Calculated properties

CsRbSnF6 (P3m1) (+1% biaxial strain in the (10-10) plane) was studied in DFT (LDA), where its volume per atom equals 16.0 Å³/atom.
Within DFT-PBEsol, Ti2YLaO6 (P4/mmm, tetragonal) (under 9 GPa pressure) is found to have a volume per atom of 11.2 Å³/atom.
Within GFN1-xTB (tight binding), InB4N5 (R3m) (on the lattice of GaB4N5) is found to have an average DOS within approximately ±0.2 eV of the Fermi level of 0.395 states/eV per atom.
Within DFT (LDA), ordered Al0.75Ga0.25P (P-43m, cubic) is found to have a calculated band gap Eg of 1.52 eV.
Nb2Se3 (P2_1/m, monoclinic) (+2.4% strain applied along the [100] axis) was studied in PET-OMAD-S (machine-learned potential), where its volume per atom equals 19.8 Å³/atom. When unstrained Nb2Se3 (P21/m) is measured, the volume is 20.02 Å³/atom (diffraction).
Within DFT-PBEsol, ordered GaP0.6As0.4 (R3m, rhombohedral) is found to have a conduction-band effective mass of 0.09 m_e.
HfSiO4 (I-4m2) (+0.75% biaxial strain in the (001) plane) was studied in DFT (LDA), where its volume per atom equals 11.1 Å³/atom. In experiments on unstrained HfSiO4 (I41/amd), the volume is 10.73 Å³/atom (diffraction).
Within DFT-PBE, Cr4PtSi (Pccm) is found to have a net magnetic moment μ of 0.00 Bohr magnetons per atom.
Within HSE06@PBE, berlinite (AlPO4) (P3221) (-1.5% uniaxial strain along [11-20]) is found to have a calculated band gap Eg of 7.64 eV. As measured, unstrained AlPO4 (phase not stated) has an optical gap of 8.1 eV.
NbP (I4_1md, tetragonal) was studied in PET-OMat-S+D3(BJ) (machine-learned potential), where its volume per atom equals 15.6 Å³/atom.
Within DFT-PBE, ordered InP0.5Sb0.5 (R3m, rhombohedral) (+2.4% [1-100] uniaxial strain, lateral dimensions fixed) is found to have a mean nearest-neighbour distance of 2.673 Å, a minimum first-shell distance around Sb of 2.813 Å and a maximum first-shell Sb–neighbour separation r_max of 2.880 Å.
ordered BiSbS1.5Se1.5 (R3m, rhombohedral) (+1.5% strain applied along the [1-100] axis) was studied in r2SCAN+D3(BJ), where its calculated minimum vertical band gap equals 0.477 eV.
ordered W0.5Mo0.5O3 (P2_1, monoclinic) (+2.25% strain applied along the [100] axis) was studied in DFT (LDA) (remark: doubtful: the cells may differ in a second way, such as a distortion that only some of them made, so their differences needn't come from the stated change), where its calculated band gap Eg equals 1.34 eV.
Within DFT (LDA), ZnSiO3 (R32, rhombohedral) (+2.4% strain applied along the [0001] axis) (remark: doubtful) is found to have a hole eff. mass (directional harmonic avg.) of 1.258 m_e.
Within DFT-PBE, ordered Zr0.5Ti0.5Si0.75Ge0.25 (Pm, monoclinic) (+1.2% (100) biaxial strain) is found to have a maximum first-shell Si–neighbour separation r_max of 2.983 Å and an out-of-plane strain ε⊥ for the (100) orientation of -0.899 %.
Within HSE06@PBE, ZrSnSSe3 (P3m1) is found to have a calculated minimum vertical band gap of 1.753 eV.
IrRuNa4O6 (C2, monoclinic) (under 4 GPa pressure) was studied in vdW-DF-cx, where its volume per atom equals 10.9 Å³/atom.
Within DFT-PBEsol, Zr3N4 (Fd-3m, cubic) (remark: doubtful) is found to have a direction-averaged optical dielectric constant of 10.79 and a n∞ (orientational average) of 3.285. In experiments on Zr3N4 (phase not stated), the refractive index is 3.2.
Within DFT-PBE, Ti2BaO5 (C2/m, monoclinic) (-3% (001) biaxial strain) is found to have a volume per atom of 12.9 Å³/atom. In the lab, unstrained Ti2BaO5 (C2/m) shows a volume of 12.68 Å³/atom (diffraction).
Within DFT (LDA), NbSbI (P3m1, trigonal) is found to have an average DOS within approximately ±0.2 eV of the Fermi level of 0.878 states/eV per atom and an avg. Fermi velocity vF of 3.396 10⁵ m/s.
Within DFT-PBE, CoCuLi4O4 (P2/m, monoclinic) (+1% (001) biaxial strain) is found to have a maximum first-shell Co–neighbour separation r_max of 1.905 Å and an out-of-plane strain ε⊥ for the (001) orientation of -0.695 %.
RuMnP (Pnma, orthorhombic) was studied in DFT-PBE, where its volume per atom equals 13.3 Å³/atom.
ordered Sn0.75Si0.25O2 (Immm, orthorhombic) was studied in revPBE, where its hole eff. mass (directional harmonic avg.) equals 1.434 m_e.
CoCdO2 (Pmc2_1, orthorhombic) (in the ferromagnetic phase) was studied in DFT-PBE (remark: doubtful: it includes the strain energy of another functional's geometry), where its formation energy per atom equals -0.80 eV atom⁻¹.